Relaxed structures from a DFT study of O on S's site in PbS (Fm-3m)

They can include metastable forms and reference structures, such as a clean host or a free molecule. Learned potentials proposed many of the starting structures, and made any amorphous part.

A periodic cell (OPb27S26), relaxed in r2SCAN+rVV10:
54
Lattice="8.9129 0 -8.9129 0 8.9129 -8.9129 8.9129 8.9129 0" pbc="T T T"
Pb 14.511 11.938 -14.855
Pb 11.882 14.619 -14.856
S 8.96 8.882 -14.803
S 14.907 14.863 -14.801
O 12.244 12.318 -14.495
Pb 11.883 11.939 -12.226
Pb 5.931 5.973 -11.89
Pb 11.847 5.967 -11.894
Pb 8.886 8.919 -11.924
S 8.959 5.965 -11.835
S 6.001 8.935 -11.827
S 11.943 8.892 -11.84
S 8.951 11.916 -11.822
S 14.903 11.912 -11.839
S 11.941 14.86 -11.835
Pb 11.836 8.887 -8.965
Pb 8.861 11.869 -8.966
Pb 14.776 11.873 -8.972
Pb 11.841 14.822 -8.953
S 8.959 2.979 -8.871
Pb 8.888 5.931 -8.935
S 11.941 5.933 -8.883
S 5.995 5.967 -8.869
S 3.026 8.878 -8.87
Pb 5.9 8.919 -8.939
S 8.966 8.912 -8.862
S 14.908 8.931 -8.864
S 6.008 11.916 -8.879
S 8.959 14.863 -8.869
S 11.937 11.873 -8.828
Pb 8.871 2.944 -5.997
Pb 5.929 5.965 -5.977
Pb 2.911 8.9 -6
Pb 8.86 8.887 -5.986
Pb 14.802 8.887 -5.986
Pb 11.808 11.824 -6.018
Pb 8.872 14.824 -5.983
S 6.145 2.965 -5.915
S 8.946 5.937 -5.888
S 3.012 6.169 -5.903
S 5.989 8.894 -5.886
S 11.944 8.985 -5.886
S 9.001 11.877 -5.892
Pb 5.926 2.968 -2.986
Pb 8.876 5.939 -3.004
Pb 5.895 8.902 -3.015
Pb 11.838 8.885 -3.023
Pb 8.852 11.874 -3.048
S 5.995 5.96 -2.922
S 8.964 8.932 -2.921
S 2.998 2.962 -2.769
Pb 2.914 2.944 -0.04
Pb 5.906 5.938 -0.037
Pb 8.867 8.899 -0.044

A periodic cell (OPb27S26, charge +2), relaxed in r2SCAN+rVV10:
54
Lattice="8.9129 0 -8.9129 0 8.9129 -8.9129 8.9129 8.9129 0" pbc="T T T"
S 8.908 8.907 -14.852
Pb 11.776 8.88 -14.883
Pb 8.872 11.781 -14.855
O 13.434 13.516 -14.938
Pb 14.838 17.79 -14.864
S 14.725 14.593 -14.813
S 8.909 5.918 -11.874
S 5.938 8.894 -11.876
Pb 8.863 8.859 -11.875
S 11.884 8.902 -11.895
S 8.891 11.862 -11.889
S 14.842 11.861 -11.88
Pb 14.836 14.826 -11.856
S 11.882 14.873 -11.923
Pb 8.893 2.941 -11.83
Pb 11.839 5.965 -11.826
Pb 2.942 8.896 -11.827
Pb 5.977 11.83 -11.824
Pb 11.901 11.881 -11.828
S 11.866 11.889 -9.056
Pb 8.842 5.913 -8.976
Pb 5.91 8.847 -8.956
Pb 11.84 8.887 -8.989
Pb 8.873 11.839 -8.973
Pb 11.832 14.876 -8.998
S 8.879 2.933 -8.947
S 5.896 5.883 -8.864
Pb 14.798 5.896 -8.921
S 11.828 5.959 -8.909
S 2.943 8.903 -8.905
S 8.882 8.88 -8.897
S 14.821 8.854 -8.878
S 5.914 11.813 -8.895
Pb 14.867 11.832 -8.942
S 8.867 14.813 -8.894
S 6.168 2.805 -5.952
Pb 11.617 6.141 -5.952
S 2.812 6.167 -5.955
Pb 8.824 8.857 -5.956
S 9.084 11.891 -5.967
Pb 8.925 14.821 -5.974
Pb 5.9 5.9 -5.941
S 8.741 5.933 -5.927
S 5.908 8.768 -5.922
S 11.909 9.036 -5.939
Pb 6.151 11.691 -5.924
Pb 11.858 11.837 -5.911
S 8.912 8.895 -2.982
S 5.94 5.914 -2.925
Pb 8.849 5.924 -2.931
Pb 5.918 8.849 -2.932
S 2.952 2.979 -2.832
Pb 2.969 2.975 -0.059
Pb 8.857 8.869 -0.029

A periodic cell (OPb27S26, charge +1, atomic moments summing to 0.4 μB), relaxed in r2SCAN+rVV10 with forces of up to 0.16 eV/Å left:
54
Lattice="8.9129 0 -8.9129 0 8.9129 -8.9129 8.9129 8.9129 0" pbc="T T T"
S 8.907 8.892 -14.854
Pb 11.797 8.952 -14.88
Pb 8.956 11.796 -14.899
O 13.519 13.608 -14.923
S 14.824 14.677 -14.805
S 8.907 5.925 -11.865
Pb 11.848 5.958 -11.851
S 5.948 8.887 -11.861
Pb 8.879 8.885 -11.895
S 11.897 8.902 -11.895
S 8.903 11.863 -11.884
Pb 11.906 11.885 -11.94
S 14.857 11.861 -11.854
Pb 8.864 14.819 -11.864
Pb 14.834 14.824 -11.852
S 11.887 14.875 -11.911
Pb 11.849 17.806 -11.856
Pb 5.962 11.841 -11.842
Pb 8.839 5.915 -8.961
Pb 11.833 8.889 -8.981
Pb 8.863 11.84 -8.975
S 11.852 11.876 -9.038
Pb 11.83 14.855 -8.989
S 8.864 2.926 -8.945
Pb 11.836 2.965 -8.881
S 5.896 5.884 -8.861
Pb 14.785 5.885 -8.908
S 11.821 5.956 -8.91
S 2.93 8.887 -8.909
Pb 5.902 8.854 -8.932
S 8.883 8.877 -8.901
S 14.814 8.858 -8.877
S 5.91 11.81 -8.891
Pb 14.843 11.836 -8.927
S 8.871 14.814 -8.9
S 2.84 6.124 -5.959
Pb 8.828 8.865 -5.96
Pb 14.817 8.909 -5.953
S 11.889 8.987 -5.953
Pb 11.879 11.838 -5.965
S 9.02 11.867 -5.956
Pb 8.956 14.798 -5.977
S 6.109 2.838 -5.915
Pb 5.882 5.891 -5.934
S 8.729 5.926 -5.923
Pb 11.604 6.072 -5.937
S 5.907 8.752 -5.903
Pb 6.053 11.672 -5.907
S 8.919 8.886 -2.972
Pb 8.898 11.847 -2.954
S 5.948 5.922 -2.909
Pb 5.915 8.854 -2.942
S 2.971 2.976 -2.85
Pb 8.844 8.863 -0.031

A periodic cell (OPb64S63), relaxed in r2SCAN+rVV10:
128
Lattice="-11.8838 0 11.8838 0 11.8838 11.8838 -11.8838 11.8838 0" pbc="T T T"
Pb -5.914 5.949 0.036
Pb -11.863 11.878 0.018
Pb -5.929 2.984 3.003
S -2.742 2.98 3.007
Pb -8.878 5.933 3.004
S -5.915 5.943 3.007
Pb -11.877 8.914 2.999
S -8.874 9.114 3.007
Pb -14.829 11.867 2.998
S -11.867 11.869 3.003
Pb -8.897 11.876 2.985
Pb -8.879 2.983 5.953
S -5.91 2.986 5.972
Pb -11.845 5.949 5.967
S -8.874 5.943 5.966
Pb -5.911 5.955 5.97
S -2.932 5.954 5.976
Pb -14.822 8.923 5.972
S -11.848 8.926 5.977
Pb -8.879 8.94 5.981
S -5.904 8.928 5.977
Pb -17.796 11.901 5.969
S -14.815 11.896 5.975
Pb -11.85 11.896 5.972
S -8.87 11.875 5.951
Pb -14.804 14.867 5.981
S -11.861 14.87 5.96
Pb -11.88 2.978 8.932
Pb -14.827 5.952 8.938
Pb -17.793 8.923 8.943
S -14.817 8.924 8.948
Pb -11.852 8.928 8.943
Pb -5.914 8.927 8.943
S -2.934 8.925 8.948
Pb -20.767 11.867 8.937
Pb -14.82 11.896 8.946
S -11.845 11.896 8.941
Pb -8.883 11.907 8.923
S -5.912 11.897 8.95
Pb -11.842 14.863 8.919
Pb -5.938 14.866 8.932
Pb -14.822 17.833 8.943
S -11.846 17.832 8.947
Pb -8.88 17.809 8.932
S -11.849 5.953 8.951
Pb -8.88 5.964 8.961
S -5.906 5.954 8.95
S -8.879 8.928 8.954
S -17.791 11.896 8.95
Pb -17.785 14.867 8.961
S -14.811 14.866 8.954
S -8.868 14.871 8.963
S -8.874 2.98 9.14
Pb -14.834 2.979 11.884
S -11.862 2.977 11.903
S -8.872 5.926 11.901
S -14.814 5.953 11.917
Pb -11.85 5.953 11.915
Pb -20.767 8.914 11.888
S -17.788 8.926 11.917
Pb -14.822 8.928 11.914
S -11.846 8.916 11.919
Pb -8.882 8.902 11.927
S -5.908 8.925 11.92
S -20.762 11.869 11.898
Pb -17.793 11.895 11.915
S -14.825 11.897 11.92
Pb -11.856 11.892 11.911
S -8.88 11.882 11.913
Pb -5.92 11.896 11.913
S -2.934 11.889 11.914
Pb -20.782 14.85 11.906
S -17.805 14.87 11.904
Pb -14.846 14.863 11.923
S -11.85 14.86 11.916
Pb -8.89 14.858 11.855
S -5.909 14.866 11.931
Pb -17.795 17.837 11.904
S -14.819 17.832 11.919
Pb -11.852 17.826 11.914
S -8.877 17.823 11.927
Pb -14.83 20.798 11.911
S -11.852 20.804 11.913
S -11.865 5.926 14.893
Pb -14.805 5.964 14.885
Pb -17.785 8.94 14.886
S -14.811 8.928 14.887
Pb -11.839 8.902 14.884
S -8.868 8.937 14.896
Pb -8.886 11.836 14.881
S -17.814 11.875 14.896
Pb -14.843 11.906 14.883
S -11.852 11.882 14.885
S -5.917 11.903 14.889
Pb -23.742 14.851 14.868
Pb -18.089 14.909 14.926
S -14.804 14.872 14.896
Pb -11.911 14.858 14.876
Pb -20.727 17.555 14.924
S -17.782 17.846 14.893
Pb -14.834 17.809 14.886
S -11.838 17.823 14.889
Pb -17.824 20.798 14.888
S -14.812 20.813 14.887
S -8.802 14.934 14.964
O -20.396 15.239 15.256
Pb -20.725 14.909 17.563
Pb -11.853 11.897 17.845
S -8.877 11.903 17.848
Pb -14.833 14.867 17.827
Pb -20.762 20.798 17.825
Pb -14.822 8.927 17.851
S -11.845 8.925 17.858
Pb -17.792 11.886 17.857
S -14.816 11.897 17.854
S -17.778 14.871 17.871
S -11.835 14.866 17.856
Pb -23.745 17.837 17.855
S -20.756 17.847 17.867
S -14.814 17.838 17.858
Pb -17.776 17.856 17.874
S -17.788 20.814 17.861
Pb -14.833 11.895 20.816
S -11.851 11.889 20.831
S -14.809 14.866 20.84
S -17.791 17.838 20.835
Pb -23.738 20.798 20.819
S -20.762 20.813 20.837

A periodic cell (OPb27S26), relaxed in HSE06:
54
Lattice="8.9129 0 -8.9129 0 8.9129 -8.9129 8.9129 8.9129 0" pbc="T T T"
S 8.959 8.874 -14.802
Pb 14.521 11.958 -14.839
Pb 11.891 14.63 -14.846
S 14.906 14.862 -14.797
O 12.288 12.367 -14.45
Pb 11.897 11.958 -12.216
Pb 5.932 5.973 -11.89
Pb 11.838 5.976 -11.888
Pb 8.883 8.916 -11.928
S 8.96 5.968 -11.831
S 6.006 8.935 -11.822
S 11.944 8.881 -11.832
S 8.939 11.914 -11.822
S 14.901 11.912 -11.84
S 11.945 14.86 -11.834
Pb 11.833 8.893 -8.965
Pb 8.856 11.87 -8.969
Pb 14.775 11.869 -8.968
Pb 11.835 14.827 -8.951
S 8.955 2.977 -8.875
Pb 8.882 5.927 -8.941
S 11.941 5.932 -8.881
S 5.999 5.969 -8.868
S 3.027 8.871 -8.87
Pb 5.896 8.915 -8.942
S 8.968 8.912 -8.862
S 14.909 8.928 -8.864
S 6.008 11.914 -8.889
S 8.96 14.864 -8.869
S 11.939 11.872 -8.792
Pb 8.828 2.944 -6.003
Pb 5.935 5.974 -5.986
Pb 2.905 8.856 -6.006
Pb 8.859 8.892 -5.991
Pb 14.802 8.894 -5.992
Pb 11.8 11.807 -6.027
Pb 8.872 14.828 -5.989
S 6.142 2.952 -5.926
S 8.947 5.936 -5.887
S 3.015 6.168 -5.901
S 5.998 8.883 -5.885
S 11.954 9.019 -5.875
S 9.036 11.875 -5.889
Pb 5.931 2.965 -2.98
Pb 8.863 5.93 -3.011
Pb 5.886 8.894 -3.025
Pb 11.832 8.895 -3.022
Pb 8.856 11.87 -3.048
S 5.993 5.958 -2.923
S 8.966 8.928 -2.92
S 2.99 2.95 -2.774
Pb 2.907 2.944 -0.086
Pb 8.859 8.898 -0.052
Pb 5.899 5.929 -0.048

A periodic cell (OPb27S26, charge +2), relaxed in HSE06:
54
Lattice="8.9129 0 -8.9129 0 8.9129 -8.9129 8.9129 8.9129 0" pbc="T T T"
Pb 11.773 8.863 -14.882
O 13.403 13.48 -14.931
S 8.915 8.91 -14.849
Pb 8.851 11.775 -14.846
S 14.678 14.556 -14.808
S 8.912 5.921 -11.866
S 5.943 8.895 -11.869
Pb 8.858 8.859 -11.87
S 11.891 8.899 -11.876
S 8.883 11.863 -11.879
S 14.833 11.856 -11.874
Pb 14.826 14.813 -11.857
S 11.883 14.868 -11.913
Pb 11.835 5.98 -11.829
Pb 5.995 11.831 -11.822
Pb 17.793 11.847 -11.819
Pb 11.903 11.878 -11.788
Pb 11.843 17.795 -11.832
Pb 8.843 5.918 -8.977
Pb 5.913 8.849 -8.956
Pb 11.836 8.888 -8.993
Pb 8.875 11.837 -8.98
S 11.861 11.887 -9.041
Pb 11.836 14.876 -8.996
S 8.876 2.935 -8.948
S 5.897 5.883 -8.859
S 11.826 5.961 -8.919
S 2.943 8.897 -8.912
S 8.887 8.879 -8.895
S 14.824 8.857 -8.882
S 5.916 11.809 -8.904
Pb 14.869 11.834 -8.946
S 8.873 14.818 -8.893
S 6.159 2.796 -5.951
Pb 5.93 5.929 -5.954
S 2.812 6.168 -5.958
Pb 8.819 8.852 -5.956
Pb 14.83 8.899 -5.963
S 9.079 11.898 -5.968
Pb 8.946 14.819 -5.981
S 8.773 5.95 -5.923
Pb 11.645 6.16 -5.945
S 5.938 8.775 -5.915
S 11.921 9.062 -5.935
Pb 6.156 11.704 -5.923
Pb 11.838 11.824 -5.912
S 8.912 8.892 -2.972
S 2.943 2.973 -2.859
S 5.945 5.92 -2.928
Pb 8.843 5.925 -2.931
Pb 5.915 8.849 -2.94
Pb 2.976 2.975 -0.1
Pb 5.89 5.9 -0.022
Pb 8.85 8.871 -0.044

A periodic cell (OPb27S26, charge +1, net moment 1 μB), relaxed in HSE06 with forces of up to 0.11 eV/Å left:
54
Lattice="8.9129 0 -8.9129 0 8.9129 -8.9129 8.9129 8.9129 0" pbc="T T T"
Pb 11.783 8.913 -14.89
Pb 8.914 11.786 -14.899
O 13.526 13.621 -14.921
S 8.916 8.9 -14.849
S 14.82 14.671 -14.795
S 8.912 5.926 -11.857
S 5.949 8.889 -11.853
Pb 8.864 8.88 -11.9
S 11.895 8.892 -11.893
Pb 17.81 11.849 -11.86
S 8.899 11.86 -11.876
Pb 11.897 11.875 -11.907
Pb 14.839 14.824 -11.855
S 11.885 14.874 -11.912
Pb 11.838 5.947 -11.847
Pb 5.952 11.834 -11.849
S 14.858 11.86 -11.847
Pb 11.844 17.812 -11.847
Pb 8.846 5.912 -8.974
Pb 11.828 8.883 -8.99
Pb 8.862 11.838 -8.985
S 11.847 11.874 -9.027
Pb 11.831 14.861 -8.984
S 8.86 2.925 -8.942
Pb 11.836 2.954 -8.929
S 5.901 5.884 -8.85
Pb 14.787 5.885 -8.918
S 11.823 5.952 -8.917
S 2.935 8.885 -8.911
Pb 5.893 8.859 -8.948
S 8.881 8.877 -8.895
S 14.821 8.855 -8.871
S 5.915 11.805 -8.888
Pb 14.843 11.838 -8.935
S 8.871 14.814 -8.893
S 2.843 6.13 -5.954
Pb 8.821 8.863 -5.962
Pb 14.82 8.931 -5.954
Pb 11.871 11.824 -5.973
S 9.031 11.875 -5.953
Pb 8.978 14.801 -5.982
S 6.113 2.839 -5.912
Pb 5.895 5.904 -5.939
S 8.738 5.939 -5.922
Pb 11.614 6.079 -5.942
S 5.922 8.764 -5.902
S 11.9 8.998 -5.946
Pb 6.069 11.692 -5.916
S 8.925 8.889 -2.966
S 5.944 5.922 -2.9
Pb 8.849 5.904 -2.95
Pb 5.907 8.851 -2.947
S 2.965 2.973 -2.849
Pb 8.852 8.867 -0.034

A periodic cell (OPb27S26), relaxed in DD-RSH-CAM:
54
Lattice="8.9129 0 -8.9129 0 8.9129 -8.9129 8.9129 8.9129 0" pbc="T T T"
S 8.961 8.863 -14.803
Pb 14.516 11.966 -14.832
Pb 11.899 14.637 -14.837
S 14.913 14.857 -14.796
O 12.328 12.418 -14.409
Pb 11.904 11.967 -12.22
Pb 5.935 5.976 -11.888
Pb 11.834 5.973 -11.892
Pb 8.879 8.915 -11.928
S 8.963 5.967 -11.834
S 6.004 8.938 -11.824
S 11.946 8.868 -11.833
S 8.928 11.917 -11.828
S 14.896 11.913 -11.846
S 11.946 14.855 -11.827
Pb 11.832 8.884 -8.971
Pb 8.851 11.869 -8.974
Pb 14.78 11.869 -8.972
Pb 11.832 14.828 -8.953
S 8.95 2.977 -8.88
Pb 8.879 5.925 -8.946
S 11.944 5.923 -8.886
S 5.995 5.969 -8.865
S 3.027 8.86 -8.868
Pb 5.896 8.915 -8.945
S 8.969 8.908 -8.859
S 14.905 8.931 -8.862
S 6.002 11.917 -8.902
S 8.963 14.864 -8.865
S 11.936 11.863 -8.805
Pb 8.847 2.936 -6.014
Pb 5.932 5.972 -5.99
Pb 2.897 8.885 -6.014
Pb 8.854 8.884 -5.992
Pb 14.806 8.889 -5.996
Pb 11.812 11.825 -6.013
Pb 8.871 14.828 -5.99
S 6.163 2.942 -5.934
S 8.942 5.927 -5.886
S 3.008 6.195 -5.907
S 5.996 8.869 -5.883
S 11.954 9.01 -5.876
S 9.023 11.867 -5.894
Pb 5.931 2.964 -2.979
Pb 8.862 5.935 -3.012
Pb 5.888 8.894 -3.024
Pb 11.828 8.889 -3.018
Pb 8.852 11.87 -3.046
S 5.993 5.959 -2.924
S 8.967 8.931 -2.924
S 2.981 2.94 -2.751
Pb 2.896 2.936 -0.066
Pb 5.899 5.933 -0.051
Pb 8.853 8.899 -0.059

A periodic cell (OPb27S26, charge +2), relaxed in DD-RSH-CAM with forces of up to 0.10 eV/Å left:
54
Lattice="8.9129 0 -8.9129 0 8.9129 -8.9129 8.9129 8.9129 0" pbc="T T T"
Pb 11.775 8.875 -14.884
O 13.415 13.495 -14.931
S 8.918 8.913 -14.849
Pb 8.86 11.778 -14.849
S 14.68 14.554 -14.808
S 8.916 5.921 -11.867
S 5.944 8.898 -11.869
Pb 8.858 8.859 -11.871
S 11.892 8.896 -11.88
S 8.882 11.862 -11.881
S 14.831 11.861 -11.876
Pb 14.83 14.817 -11.859
S 11.89 14.865 -11.919
Pb 11.836 5.977 -11.831
Pb 5.993 11.829 -11.824
Pb 17.795 11.85 -11.822
Pb 11.903 11.876 -11.792
Pb 11.847 17.795 -11.835
S 8.87 2.933 -8.951
Pb 8.844 5.918 -8.976
Pb 5.909 8.849 -8.953
Pb 11.835 8.886 -8.991
Pb 8.873 11.838 -8.977
S 11.856 11.884 -9.039
Pb 11.832 14.875 -8.995
S 5.894 5.882 -8.855
S 11.827 5.956 -8.915
S 2.941 8.894 -8.911
S 8.885 8.879 -8.895
S 14.821 8.855 -8.878
S 5.907 11.811 -8.899
Pb 14.864 11.831 -8.941
S 8.871 14.816 -8.891
S 6.163 2.797 -5.95
Pb 5.925 5.924 -5.951
S 2.812 6.173 -5.957
Pb 8.821 8.853 -5.958
Pb 14.834 8.892 -5.962
S 9.083 11.9 -5.97
Pb 8.942 14.824 -5.981
S 8.768 5.951 -5.923
Pb 11.647 6.151 -5.949
S 5.934 8.773 -5.915
S 11.922 9.057 -5.935
Pb 6.157 11.71 -5.923
Pb 11.84 11.824 -5.906
S 8.915 8.893 -2.973
S 2.941 2.971 -2.859
S 5.948 5.92 -2.929
Pb 8.847 5.926 -2.935
Pb 5.914 8.851 -2.944
Pb 2.971 2.971 -0.096
Pb 5.888 5.9 -0.02
Pb 8.848 8.87 -0.045

A periodic cell (OPb27S26, charge +1, net moment 1 μB), relaxed in DD-RSH-CAM with forces of up to 0.16 eV/Å left:
54
Lattice="8.9129 0 -8.9129 0 8.9129 -8.9129 8.9129 8.9129 0" pbc="T T T"
Pb 11.788 8.921 -14.892
Pb 8.919 11.791 -14.901
O 13.534 13.635 -14.92
S 8.918 8.903 -14.849
S 14.818 14.665 -14.794
S 8.916 5.925 -11.858
S 5.95 8.891 -11.852
Pb 8.865 8.881 -11.902
S 11.897 8.891 -11.895
S 8.902 11.86 -11.879
Pb 11.898 11.874 -11.908
Pb 17.809 11.85 -11.863
Pb 14.843 14.828 -11.855
S 11.893 14.872 -11.916
Pb 11.846 17.809 -11.85
Pb 11.84 5.948 -11.849
Pb 5.952 11.834 -11.849
S 14.859 11.865 -11.845
Pb 8.845 5.91 -8.973
Pb 11.826 8.879 -8.988
Pb 8.859 11.838 -8.984
S 11.843 11.872 -9.025
Pb 11.828 14.861 -8.986
S 8.854 2.924 -8.947
Pb 11.832 2.952 -8.925
S 11.823 5.947 -8.914
Pb 14.787 5.887 -8.917
S 2.933 8.882 -8.912
Pb 5.89 8.858 -8.944
S 8.88 8.877 -8.895
S 14.819 8.854 -8.868
S 5.907 11.806 -8.882
Pb 14.84 11.836 -8.932
S 8.869 14.813 -8.892
S 5.898 5.883 -8.845
S 2.842 6.132 -5.955
Pb 8.821 8.864 -5.962
Pb 14.822 8.921 -5.952
Pb 11.869 11.821 -5.971
S 9.034 11.877 -5.956
Pb 8.972 14.804 -5.982
S 6.119 2.839 -5.911
Pb 5.892 5.904 -5.936
S 8.734 5.941 -5.922
Pb 11.615 6.068 -5.945
S 5.921 8.765 -5.901
S 11.9 8.993 -5.947
Pb 6.064 11.698 -5.915
Pb 8.852 5.905 -2.953
Pb 5.909 8.853 -2.951
S 8.928 8.889 -2.967
S 5.947 5.922 -2.901
S 2.967 2.971 -2.85
Pb 8.85 8.867 -0.035
